Simulation summary

With RPBE, we obtain for orthorhombic ZrH$_{4}$ (#63) (remark: doubtful: it includes the strain energy of another functional's geometry) a ΔH$_{f}$ of -0.07 eV/atom. Calculations on FePt2Ni (P4/mmm) with RPBE yield a ΔH$_{f}$ of -0.21 eV/atom. With DFT (PBEsol), we obtain for tetragonal Mn$_{2}$PtNi (#123) (remark: not the ground state) a ΔH$_{f}$ of -0.09 eV/atom. With TPSS, we obtain for orthorhombic TlBiCr$_{2}$O$_{6}$ (#25) (remark: doubtful: it includes the strain energy of another functional's geometry) a ΔH$_{f}$ of -1.47 eV/atom. With PET-OMat-S (machine-learned potential), we obtain for hexagonal Sr$_{2}$AgAuP$_{2}$ (#187) a ΔH$_{f}$ of -0.84 eV/atom. In the lab, CoTi (Pm-3m) shows a formation enthalpy of -82.6 kJ/mol (298 K, direct synthesis calorimetry). Calculations on rhombohedral CoTi (#166) with DFT (PBEsol) yield a ΔH$_{f}$ of -0.09 eV/atom. With DFT (PBE), we obtain for monoclinic Ge$_{2}$SnN$_{4}$ (#11) a ΔH$_{f}$ of 0.15 eV/atom. With MACE-MPA-0 (machine-learned potential), we obtain for hexagonal AuNi$_{3}$In$_{2}$ (#187) a ΔH$_{f}$ of 0.05 eV/atom. With DFT (PBEsol), we obtain for K2TaNbO6 (R3m) a ΔH$_{f}$ of -2.70 eV/atom. Calculations on monoclinic CuMnOS (#6) with BLYP (remark: doubtful: it includes the strain energy of another functional's geometry) yield a ΔH$_{f}$ of -0.78 eV/atom. With DFT-LDA, we obtain for hexagonal Ti$_{2}$GaP$_{3}$ (#187) a ΔH$_{f}$ of -0.74 eV/atom. Calculations on rhombohedral ordered Sn$_{0.2}$Ge$_{0.8}$S$_{0.2}$Te$_{0.8}$ (#160) with DFT-LDA yield a ΔH$_{f}$ of -0.20 eV/atom.